First-principles data

Calculations on ZrTi3Se8 [R-3m] with r²SCAN+rVV10 yield a volume of 23.7 Å³ per atom.
Calculations on Hf$_{6}$SnBi$_{2}$ [#189] (P-62m order with 50% unlike pairs) with r²SCAN yield a volume of 22.8 Å³ per atom.
With PBEsol+D3, we obtain for BaSr$_{4}$Ca$_{4}$ [#139] a density of states within about 0.2 eV of the Fermi level of 1.239 states/eV per atom.
Calculations on Au$_{2}$HgSiSeTe$_{3}$ [#1] (on the lattice of Ag2HgSiSeTe3) with DFT-LDA yield a calculated smallest direct gap of 0.261 eV.
With rev-vdW-DF2, we obtain for In2SeS [P21/m] (remark: without LO-TO splitting) a highest zone-center phonon of 274 cm⁻¹.
Measurements on unstrained SnSe (Fm-3m) find a volume of 27.27 Å³/atom (diffraction). With WC, we obtain for rock-salt SnSe [#225] (+1.5% biaxial strain in the (111) plane) a volume of 26.6 Å³ per atom.
Calculations on YGe$_{2}$ [#63] (on the lattice of YSi2) with DFT-LDA yield a density of states within about 0.2 eV of the Fermi level of 0.431 states/eV per atom.
With GGA-PBEsol, we obtain for Y5Sc3Bi6As2 [R-3m] a volume of 27.3 Å³ per atom.
With r²SCAN, we obtain for RbKMoCl$_{4}$Br$_{2}$ [#5] (-1.2% uniaxial strain along [001]) a largest spin moment on one atom of 1.501 μB, an energy relative to the unstrained cell of 0.243 meV/atom and a uniaxial stress, positive in tension of -0.218 GPa.
In experiments on CdS (hexagonal, P63mc), the static permittivity is 10 (at 1 MHz). With GGA-PBEsol, we obtain for CdS [#186] (remark: doubtful) a static dielectric constant of 9.7.
Calculations on Y$_{3}$As$_{4}$ [#220] with PET-OMat-S (machine-learned potential) yield a formation energy of -1.12 eV per atom.
With r²SCAN, we obtain for Al$_{5}$NAs$_{2}$Bi$_{2}$ [#160] a formation energy of -0.15 eV per atom.
Calculations on Pb4Mg2Se5Te [P-3m1] with HSE yield a calculated band gap of 0.80 eV.
Calculations on BaMg6Ag4 [P-6m2] with vdW-DF-cx yield a formation energy of -0.19 eV per atom.
Calculations on CoFeAl [#107] with r²SCAN-L yield a magnetic moment of 1.13 μB per atom.
Calculations on CB$_{4}$Cl$_{6}$O [#160] (at 1.5 GPa) with rev-vdW-DF2 (remark: doubtful) yield a hole mass (harmonic mean over directions) of 5.389 m_e.
Calculations on Ga2Te5 [I4/m] with r²SCAN yield an electron effective mass of 0.21 electron masses.
With GLLB-SC, we obtain for CBrAs [#160] (-1.5% biaxial strain in the (0001) plane, other dimensions held) a calculated smallest direct gap of 4.810 eV.
With r²SCAN+rVV10, we obtain for Hf$_{3}$Zr$_{3}$PtCu [#146] a calculated band gap of 0.00 eV.
With r²SCAN, we obtain for BaB$_{2}$HfO$_{6}$ [#148] a bulk modulus of 101 GPa.
With r²SCAN, we obtain for Mn$_{6}$Bi$_{2}$P [#189] (spins ferromagnetic) (remark: doubtful: it relaxed to a cell whose proportions differ from the given one's by over 8%) a magnetic moment of 2.34 μB per atom.
With PET-MAD-S 1.6 (machine-learned potential), we obtain for SrZnSn$_{2}$ [#63] (remark: without LO-TO splitting) a highest zone-center phonon of 202 cm⁻¹.
Calculations on Ca2HgO3 [P-3m1] with G0W0+BSE yield a binding energy of the lowest direct exciton of 0.493 eV.
With OFR2, we obtain for SnSi$_{2}$ [#53] (+3% uniaxial strain along [010], other dimensions held) a density of states within about 0.4 eV of the Fermi level of 0.148 states/eV per atom.
Measurements on SnO2 (P42/mnm) find a volume of 11.91 Å³/atom (diffraction). With r²SCAN+D3(BJ), we obtain for SnO$_{2}$ [#166] a volume of 13.0 Å³ per atom.
Experiment gives Si (Cmcm) a band gap of 1.3 eV (open-framework Si24, quasidirect). Calculations on open-framework Si (Si24) with r²SCANh yield a calculated band gap of 1.14 eV.
With r²SCAN+D3(BJ), we obtain for Sn$_{2}$S$_{3}$Se [#12] (remark: doubtful) a hole mass (harmonic mean over directions) of 0.733 m_e.
Calculations on K$_{4}$NaLiB$_{2}$P$_{4}$ [#8] with GGA-PBEsol yield a hole mass (harmonic mean over directions) of 1.068 m_e and a median energy of the optical transitions of 3.969 eV.
Calculations on TiV$_{3}$C$_{2}$N$_{2}$ [#187] with PET-OMat-S (machine-learned potential) yield a lowest optical phonon at the zone centre (negative if imaginary) of 139.2 cm⁻¹.
With HSE, we obtain for Cs2O [R-3m] (on the lattice of Rb2O) a calculated smallest direct gap of 3.109 eV.
Calculations on C$_{4}$Se$_{6}$ [#14] (at 4 GPa) with PBEsol+D3 yield a calculated smallest direct gap of 0.956 eV.
With PET-OMat-S (machine-learned potential), we obtain for ScTaMo$_{4}$ [#12] a bulk modulus of 183 GPa.